Within DFT-HSE06, CoSnO3 (cobalt metastannate) (R-3, rhombohedral) (uniaxial strain ε = -3% along [0001]) is found to have a calculated energy gap of 2.71 eV.

C18H4F4N4S4 (P-1, triclinic) (at 1 gigapascals) was studied in rVV10, where its average volume per atom equals 11.3 Å^3/atom. Experiment gives C18H4F4N4S4 (P-1) at ambient pressure a volume of 12.15 Å³/atom (93 K, diffraction).

Within LAK, tetragonal yttrium disilicide is found to have a D(E) averaged from about 0.2 eV below to about 0.2 eV above EF of 0.397 states/eV per atom.

Within DFT-HSE06, Zn2WMoN4 (P-6m2, hexagonal) is found to have a calculated Eg^dir of 2.310 eV.

Within PET-OMAD-S (machine-learned potential), In5C3N (P63mc, hexagonal) ((10-10) plane strained biaxially by -0.75%) is found to have an average volume per atom of 16.5 Å^3/atom.

KLaSn2O6 (I-42m, tetragonal) ((001) plane strained biaxially by +2%) was studied in MACE-MPA-0 (machine-learned potential), where its average volume per atom equals 14.0 Å^3/atom.

CuNi5Al2 (I4/mmm, tetragonal) was studied in DFT-PBEsol (remark: without LO-TO splitting), where its maximum zone-center phonon frequency (no LO-TO splitting) equals 353 cm^-1.

Ga2Al5Sb7 (R3m, rhombohedral) was studied in PET-OMat-S (machine-learned potential), where its ΔEf equals -0.14 eV per atom.

Within r2SCAN+SOC, vacancy-ordered double perovskite cesium hexabromostannate (Fm-3m, cubic) is found to have an average volume per atom of 36.8 Å^3/atom.

Within DFT-r2SCAN, La5Ag4Cd (P4/mmm, tetragonal) ((001) plane strained biaxially by +2%) is found to have a D(E) averaged from about 0.2 eV below to about 0.2 eV above EF of 0.935 states/eV per atom and a mean in-plane stress (negative in compression) of 1.163 GPa.

Within DFT-PBEsol, MoWCoNi2Si4 (C2, monoclinic) (at 8 gigapascals) is found to have a calculated energy gap of 0.00 eV.

SrAu4In2 (I4/mmm) was studied in DFT-PBEsol, where its average volume per atom equals 20.9 Å^3/atom.

NbV5C4 (P4/m, tetragonal) was studied in v2-sregTM, where its D(E) averaged from about 0.2 eV below to about 0.2 eV above EF equals 0.521 states/eV per atom.

Within G0W0+BSE, SnPtS3Se (Pm, monoclinic) is found to have a median of the optical transition energies of 4.359 eV.

Within r2SCAN+SOC, ScPt6Ag (P4/mmm) (+0.8% biaxial strain in the (001) plane) is found to have a D(E) averaged from about 0.2 eV below to about 0.2 eV above EF of 0.943 states/eV per atom, an E_strained − E_unstrained of 1.621 meV per atom and a mean in-plane stress (negative in compression) of 1.997 GPa.

MgZn2O3 (I-4m2, tetragonal) (+2% equibiaxial strain in (110), other strain components zero) was studied in DFT-PBEsol, where its lowest Γ-point phonon frequency excluding acoustic modes (imaginary reported as negative) equals 113.7 cm^-1.

ordered PbS0.25Se0.75 (P4/mmm, tetragonal) was studied in DFT-PBEsol, where its unit-cell parameter a equals 4.277 Å, its c equals 12.13 Å, its crystal density equals 8.213 g/cm³ and its average nearest-neighbor distance equals 3.003 Å.

Within SevenNet-0 (machine-learned potential), ordered Hf0.2Ti0.8N (I4/mmm, tetragonal) is found to have an average volume per atom of 10.1 Å^3/atom.

Sc4Ni6SiGe (P-3m1, trigonal) (uniaxial strain ε = -0.8% along [11-20]) was studied in DFT-r2SCAN, where its unit-cell parameter a equals 4.979 Å, its c equals 7.760 Å, its crystal density equals 6.337 g/cm³, its average nearest-neighbor distance equals 2.527 Å, its shortest Ge nearest-neighbour distance equals 2.456 Å and its maximum first-shell bond length around germanium equals 2.460 Å.

Sn3Ge7 (I-4m2) was studied in OFR2, where its D(E) averaged from about 0.2 eV below to about 0.2 eV above EF equals 0.084 states/eV per atom.

C5H8N4O4 (Cc, monoclinic) (at 2 gigapascals) was studied in r2SCAN+D4, where its directionally averaged hole effective mass (harmonic mean) equals 2.885 m₀.

Within DFT-PBEsol, NbW4Mo2 (Cm, monoclinic) ((001) plane strained biaxially by -1.5%) is found to have a calculated energy gap of 0.00 eV.

Ni2Co5Cu (Cmmm, orthorhombic) was studied in DFT-PBEsol, where its bulk elastic modulus equals 229 GPa.

NiN4H6O4 (C2/m) was studied in r2SCAN+rVV10 (remark: doubtful), where its directionally averaged hole effective mass (harmonic mean) equals 6.536 m₀.

Na3Eu3Sb2Bi (P-62m, hexagonal) was studied in DFT-HSE06, where its magnetic moment per atom equals 2.33 μB per atom.

B2PAs (R3m) (+1.2% biaxial strain in the (10-10) plane) was studied in DFT-PBEsol, where its average volume per atom equals 12.8 Å^3/atom.

PtFe2Ni5 (Cmmm, orthorhombic) was studied in r2SCAN-L, where its magnetic moment per atom equals 1.16 μB per atom.

GeS2 (germanium disulfide) (P3121, trigonal) was studied in PET-MAD-S 1.6 (machine-learned potential), where its bulk elastic modulus equals 31 GPa. When GeS2 (amorphous) is measured, the bulk modulus is 13.5 GPa.

Within DFT (LDA), ordered ZnGa0.5Al0.5 (C2/m, monoclinic) (remark: doubtful: the k-mesh, or the interpolation on it, may be too coarse) is found to have a D(E) averaged from about 0.2 eV below to about 0.2 eV above EF of 0.294 states/eV per atom and an average vF of 13.59 10⁵ m/s.

Within SCAN, Ti3IrPd2Ge2Si (Amm2, orthorhombic) is found to have a spectral reflectance at 589 nm of 48.53 %, a RI at 589 nm of 3.469, an extinction coefficient at 589 nm of 2.643, a RI at 193 nm of 1.730 and an extinction coefficient at 193 nm of 2.105.

Within GFN1-xTB (tight binding), TiV5C4 (P4/m, tetragonal) is found to have a stiffness matrix element C44 of 63.41 GPa, a Poisson's ratio (Voigt–Reuss–Hill average) of 0.342, an isotropic aggregate VP of 6.357 km/s, a shear sound speed (polycrystalline) of 3.116 km/s and a Debye temperature from elastic constants of 495.9 K.

Within r2SCAN+D4, As2SSe2 (C2/m, monoclinic) (at 1 gigapascals) is found to have a calculated energy gap of 0.79 eV. In the lab, As2SSe2 (amorphous) at ambient pressure shows an optical gap of 1.62 eV (298 K, glass; edge at 15% transmission, 0.178 cm thick (absorption about 8 cm-1), optical transmission).